Simulation summary

* CaAsH (P21/m): rSCAN V/N 19.1 Å³/atom
* rhombohedral Al₅N₂PAs₂ (R3m), external pressure of 2 GPa: DFT (PBEsol) V/N 16.6 Å³/atom
* Ti2Ni (I4/mmm): HISS V/N 14.3 Å³/atom; vs observed: Ti2Ni (Fd-3m): volume = 15.11 Å³/atom (diffraction)
* monoclinic Ti₃Se₂S₄ (C2/m): rVV10 V/N 20.6 Å³/atom